First-principles data

When B2NP [Amm2] (-3% [100] uniaxial strain) is calculated with PET-MAD-S 1.6+D3(BJ) (machine-learned potential), the volume is 10 Å³/atom. When Al2RhRu [P4/mmm] (superlattice, 1/1 stacking) is calculated with r2SCAN, the shear modulus (Hill average) is 124.5 GPa, the Young's modulus (Hill average) is 313.8 GPa, the Drude plasma energy (mean over directions) is 5.978 eV, the Drude plasma energy (in the basal plane) is 6.002 eV, the Drude plasma energy (along c) is 5.929 eV and the resistivity times mean free path, ρλ (mean over directions) is 10.62 10⁻¹⁶ Ω m². When GaScCu2O4 [R-3m] (superlattice, 2/2 stacking) is calculated with r2SCAN, the formation energy is -2.0 eV/atom. We ran PBEsol on C49 TiSi2 [Cmcm] and found that its volume is 14 Å³/atom. In experiments on TiSi2 (Fddd), the volume is 14.14 Å³/atom (diffraction). When macedonite (TiPbO3) (at 20 GPa) is calculated with PBEsol (remark: doubtful), the lattice constant c is 3.822 Å. As measured, TiPbO3 (tetragonal perovskite, P4mm) at ambient pressure has a = 3.9, c = 4.142 Å (298 K, X-ray powder diffraction). We ran r2SCAN on GaBAs2 [R-3m] and found that its density is 6.143 g/cm³, its mean distance to the nearest neighbour is 2.414 Å, its lattice constant a is 3.366 Å, its lattice constant c is 19.03 Å and its mean distance from the B site to its 6 nearest neighbours is 2.305 Å. When Au2CuAl [I-4m2] is calculated with EAM (force field) (remark: doubtful: it relaxed to a cell whose proportions differ from the given one's by over 8%), the volume is 16 Å³/atom. When AlSc3N4 [I4/mmm] (ε_biax = +1% in the (001) plane) is calculated with PBE, the hole mass (harmonic mean over directions) is 0.342 m_e. When L12 Ir3Zr [Pm-3m] is calculated with LDA, the density of states within about 0.2 eV of the Fermi level is 0.678 states/eV per atom and the mean Fermi velocity is 5.347 10⁵ m/s. When TiSi2C3 [I-4m2] (-1% biaxial strain in the (001) plane) is calculated with PBEsol (remark: without LO-TO splitting), the highest zone-center phonon frequency is 837 cm-1. When MgO [Fm-3m] is calculated with PBEsol+D3, the hole mass (harmonic mean over directions) is 0.848 m_e. We ran WC on ZB GaAs (at 3 GPa) and found that its calculated band gap is 0.6 eV. Experimentally, GaAs (zincblende, F-43m) at ambient pressure has a band gap of 1.42 eV (300 K, spectroscopic ellipsometry). When Ge2STe [R3m] (ε_biax = -0.5% in the (0001) plane) is calculated with GLLB-SC, the hole mass (harmonic mean over directions) is 0.233 m_e. We ran LAK on wurtzite AlP [P63mc] and found that its calculated smallest direct gap is 3.276 eV. Measurements on AlP (zincblende, F-43m) find a smallest direct gap of 3.62 eV (300 K, excitonic gap, photoluminescence). We ran GW (G0W0 from PBEsol) on PtS [P42/mmc] and found that its calculated band gap is 1.2 eV. In the lab, it shows an optical gap of 0.8 eV (tetragonal, B17, polycrystal). We ran rSCAN on Ga2SbN [P-4m2] (remark: doubtful: it includes the strain energy of another functional's geometry) and found that its energy of mixing from GaSb and GaN in the F-43m structure is 567.0 meV/atom. When AlBP2 [P-4m2] (ε_biax = -2.25% in the (110) plane) is calculated with LDA, the energy relative to the unstrained cell is 11.18 meV/atom and the mean in-plane stress, positive in tension is -5.318 GPa. We ran PBE on Ni2YSi2 [I4/mmm] and found that its volume is 15 Å³/atom. Measurements on Ni2YSi2 (I4/mmm) find a volume of 14.97 Å³/atom (diffraction). When Sn2CuPd [P-3m1] is calculated with r2SCAN, the elastic Debye temperature is 249.3 K. We ran PBEsol+D3 on cubic SrCsCl3 [Pm-3m] and found that its formation energy is -2.5 eV/atom. When Mo2Ti2CN [I-4m2] is calculated with WC, the calculated band gap is 0.0 eV. When ZnMgTe2 [P-4m2] (ε_biax = -1.5% in the (001) plane) is calculated with PBEsol, the lattice constant a is 4.332 Å, the lattice constant c is 6.427 Å, the density is 4.749 g/cm³, the mean distance to the nearest neighbour is 2.667 Å, the shortest distance from Mg to its first shell of neighbours is 2.760 Å and the longest distance from Mg to its first shell of neighbours is 2.760 Å. We ran GFN1-xTB (tight binding) on zinc-blende BP [F-43m] (at 6 GPa) and found that its hole mass (harmonic mean over directions) is 0.241 m_e. We ran optB88-vdW on rock-salt SrSe and found that its calculated smallest direct gap is 2.787 eV. As measured, it has a smallest direct gap of 4.47 eV (NaCl structure, 2 K, at X). We ran PET-OMat-S+D3(BJ) (machine-learned potential) on ZnAl2O4 spinel [Fd-3m] and found that its volume is 10 Å³/atom. Measurements on it find a volume of 9.44 Å³/atom (diffraction). When diamond cubic Si is calculated with PBEsol, the calculated band gap is 0.5 eV. Experimentally, it has a band gap of 1.14 eV (diamond). When Pb2TeS [P4/mmm] is calculated with PET-OMAD-S (machine-learned potential) (remark: doubtful: the cell and its end members may not have kept one structure), the energy of mixing from PbTe and PbS in the Fm-3m structure is 78.81 meV/atom. When AlBN2 [P-4m2] ([001]–[100] shear strain: +3%) is calculated with PBE, the hole mass (harmonic mean over directions) is 1.357 m_e. When rock-salt HfC [Fm-3m] is calculated with r2SCAN, the phonon-limited resistivity at 300 K is 13 μΩ cm. In the lab, it shows a resistivity of 37 μΩ cm (cubic (A1)). When VMoHfC2 [R3m] is calculated with SevenNet-0 (machine-learned potential), the shear modulus (Hill average) is 74.16 GPa, the Young's modulus (Hill average) is 202.0 GPa, the elastic constant C11 is 338.9 GPa, the elastic constant C12 is 177.8 GPa, the elastic constant C13 is 192.2 GPa and the elastic constant C33 is 405.2 GPa. We ran PBE on MoWGeSi3 [P4mm] and found that its formation energy is -0.3 eV/atom. When Heusler ZrAu2In [Fm-3m] is calculated with MS2, the density of states within about 0.2 eV of the Fermi level is 0.331 states/eV per atom.